DFT results

[r2SCAN+rVV10//rev-vdW-DF2] IrSi (space group Pnma), (011) surface, outer planes as cut: Ir2/Ir2/Si2/Si2 at depths of 0.0/0.3/1.1/2.1 Å, axes: 5.6 × 3.3 × 6.3 Å (remark: not checked against measurements): vacuum work function = 5.2 eV [measured: IrSi (Pnma): work function = 5.08 eV (photoemission in UHV)]
[LDA on rescaled PBEsol geometries] NiAl (space group Pm-3m), (6 5 -1) surface, unreconstructed, vicinal to (110) (remark: not checked against measurements): vacuum work function = 4.9 eV
[RPBE//rev-vdW-DF2] (001)-oriented platinum silicide surface (space group Pnma), outer planes as cut: Pt/Si/Si/Pt at depths of 0.0/0.7/1.7/2.3 Å, axes: 5.7 × 3.6 × 6.0 Å (remark: not checked against measurements): vacuum work function = 4.7 eV [measured: PtSi (Pnma): work function = 5.4 eV (300 K)]
[RPBE//rev-vdW-DF2] (201)-oriented rhodium silicide surface (space group Pnma), outer planes as cut: Rh/Si/Si/Rh at depths of 0.0/0.3/0.7/1.1 Å, axes: 5.6 × 3.1 × 6.4 Å (remark: not checked against measurements): vacuum work function = 4.5 eV
[r2SCAN+rVV10] Ga-substituted Cu(111) with 25% Ga in the first atomic layer (remark: the added element's arrangement is assumed): vacuum work function = 4.8 eV
[r2SCAN+rVV10//rev-vdW-DF2] (101)-oriented dinickel silicide surface (space group Pnma), outer planes as cut: Ni/Si/Ni/Ni at depths of 0.0/0.3/0.5/0.6 Å, axes: 5.0 × 3.7 × 7.0 Å (remark: not checked against measurements): vacuum work function = 5.0 eV [measured: Ni2Si (Pnma): work function = 4.94 eV]
[r2SCAN+rVV10//rev-vdW-DF2] Pt2Si (space group I4/mmm), (213) surface, outer planes as cut: Si/Pt/Pt/Si at depths of 0.0/0.3/1.0/1.3 Å, axes: 4.0 × 4.0 × 6.0 Å (remark: not checked against measurements): vacuum work function = 5.2 eV [measured: Pt2Si (I4/mmm): work function = 5.17 eV (photoemission in ultrahigh vacuum)]
[PBEsol] (335)-oriented titanium mononitride surface (space group Fm3̄m), unreconstructed, vicinal to N-terminated (111), second most stable step-edge termination (PBEsol, mid-range chemical potentials), lowest-coordinated atom 3-fold Ti, deficit of 1.3 N atoms per period relative to bulk plus terraces (remark: not checked against measurements): vacuum work function = 4.4 eV [measured: TiN (Fm-3m): work function = 4.7 eV]
[r2SCAN+rVV10//rev-vdW-DF2] (110)-oriented CuAl surface (space group C2/m), outer planes as cut: Al/Cu/Al/Al at depths of 0.0/0.4/0.8/1.3 Å, axes: 12.1 × 4.1 × 6.9 Å (remark: not checked against measurements; the surface reconstructs far from this termination): vacuum work function = 4.5 eV
[r2SCAN+rVV10//rev-vdW-DF2] (101̄1)-oriented tantalum disilicide surface (space group P6₄22), outer planes as cut: Ta/TaSi/Si/Si at depths of 0.0/0.6/1.1/1.7 Å (remark: not checked against measurements): vacuum work function = 3.8 eV [measured: TaSi2 (P6222): work function = 4.71 eV (298 K)]
[r2SCAN+rVV10//rev-vdW-DF2] Al3Ti (space group I4/mmm), (001) surface, outer planes as cut: Al2/AlTi/Al2/AlTi at depths of 0.0/2.2/4.3/6.5 Å, axes: 3.8 × 3.8 × 8.6 Å (remark: not checked against measurements): vacuum work function = 4.3 eV
[optB88-vdW//rev-vdW-DF2] TiSi (space group Pnma), (100) surface, outer planes as cut: Si/Ti/Ti/Si at depths of 0.0/0.9/1.8/2.7 Å, axes: 6.5 × 3.6 × 5.0 Å (remark: not checked against measurements): vacuum work function = 4.9 eV
[PBEsol] WSi2, (3 2 -1) surface, C11b structure, unreconstructed, vicinal to (110), lowest-energy edge termination in PBEsol at midway chemical potentials, whose least coordinated atom is Si with 5 neighbours, stoichiometric (remark: not checked against measurements): vacuum work function = 4.5 eV
[RPBE//rev-vdW-DF2] Mo5Si3 (space group I4/mcm), (100) surface, outer planes as cut: Mo2Si2/Mo2/Si2/Mo2 at depths of 0.0/0.7/1.6/2.2 Å, axes: 9.7 × 9.7 × 4.9 Å (remark: not checked against measurements): vacuum work function = 4.6 eV
[PBEsol] (112)-oriented cobalt disilicide surface, structure: fluorite (C1), reconstruction: none, vicinal to: (111), terrace termination: full Si-Co-Si layer, edge termination: lowest in PBEsol energy at mid-range μ, least coordinated atom: Si (CN 5), Si surplus over bulk and terraces: 1 per period (remark: not checked against measurements): vacuum work function = 4.8 eV
[PBEsol on r2SCAN+rVV10 geometries] clean Pt(111): vacuum work function = 5.8 eV
[r2SCAN] (112̄0)-oriented tungsten carbide surface (space group P6̄m2), WC-type structure, 16.0 Å slab, relaxed in the 1×1 cell, cut between atomic planes 1.46 Å apart, with W and C outermost on both sides (remark: r2SCAN probably overstates the clean faces' magnetism): vacuum work function = 4.8 eV [measured: WC (P-6m2): work function = 3.6 eV (Richardson constant 2.7 A/cm2K2)]
[r2SCAN+rVV10 on rescaled PBEsol geometries] (223)-oriented scandium trialuminide surface, L12 structure, unreconstructed, vicinal to (111), lowest-energy edge termination in PBEsol at midway chemical potentials, whose least coordinated atom is Sc with 7 neighbours, with 0.33 more Sc atoms per period than the crystal and its terraces would have (remark: not checked against measurements): vacuum work function = 4.1 eV
[RPBE//rev-vdW-DF2] (213)-oriented tantalum trialuminide surface (space group I4/mmm), outer planes as cut: Al/Al/Al/Ta at depths of 0.0/0.4/0.7/1.1 Å, axes: 3.8 × 3.8 × 8.6 Å (remark: not checked against measurements): vacuum work function = 4.2 eV [measured: Al3Ta (phase not stated): work function = 3 eV (1500 K, approximate)]
[PBEsol] In-substituted Ta(110) with 25% In in the first atomic layer (remark: the added element's arrangement is assumed): vacuum work function = 4.5 eV
[PBEsol] (750)-oriented tungsten surface (space group Im3̄m), unreconstructed (110) vicinal (remark: not checked against measurements): vacuum work function = 4.7 eV [measured: W (Im-3m): work function = 4.55 eV (thermionic)]
[RPBE] Rh(111) with a quarter monolayer of O (remark: the added element's arrangement is assumed): vacuum work function = 5.5 eV
[PBEsol] 2 ML of pseudomorphic Au on Ru(0001) (remark: the added element's arrangement is assumed): vacuum work function = 5.4 eV
[rev-vdW-DF2] Rh2Si (space group Pnma), (100) surface, outer planes as cut: Rh/Si/Si/Rh at depths of 0.0/0.3/0.7/1.0 Å, axes: 5.5 × 3.9 × 7.4 Å (remark: not checked against measurements): vacuum work function = 4.9 eV